First-principles data

According to WC, YPt2Ga2 (P4/nmm) has a N(E) within ~0.4 eV of E$_F$ of 0.504 states/eV per atom.

At the r2SCAN+rVV10 level, HfCr2 (Fd-3m) shows a N(E) within ~0.4 eV of E$_F$ of 0.628 states/eV per atom.

At the MACE-MPA-0 (machine-learned potential) level, L11 PtAg (R-3m) shows a cell volume per atom of 16.4 Å^3/atom.

At the mBEEF level, Ba2Ca2Mg3Cd (Cmm2) (2 + 2 superlattice) (remark: doubtful: it includes the strain energy of another functional's geometry) shows a ΔH$_f$ of -0.11 eV atom⁻¹.

According to PBEsol, CaCuSb (F-43m) has a N(E) within ~0.4 eV of E$_F$ of 0.083 states/eV per atom.

According to r2SCAN, AgGaS$_2$ (P3m1, trigonal) has an effective mass of electrons of 0.33 m_0.

According to PBEsol, L21 Co$_2$FeAl has a N(E) within ~0.4 eV of E$_F$ of 0.478 states/eV per atom, a spin polarization ratio near the Fermi energy of -10.23 %, a largest on-site spin moment of 2.690 μ_B, a spin-orbit-induced magnetic anisotropy energy (positive for an easy axis) of 0.000 meV atom⁻¹, a K$_{MCA}$ (> 0 for an easy axis) of 0.000 MJ/m³ and a M$_{orb}$ for the most magnetic atomic species of 0.050 μ_B. Experimentally, CoFe0.5Al0.5 (Pm-3m) has an ordered moment of 2.68 μB (film, 10 nm, for Fe, 300 K, XMCD sum rules).

According to HSE06, LiRuNiGa (F$\bar{4}$3m, cubic) has a N(E) within ~0.4 eV of E$_F$ of 0.473 states/eV per atom.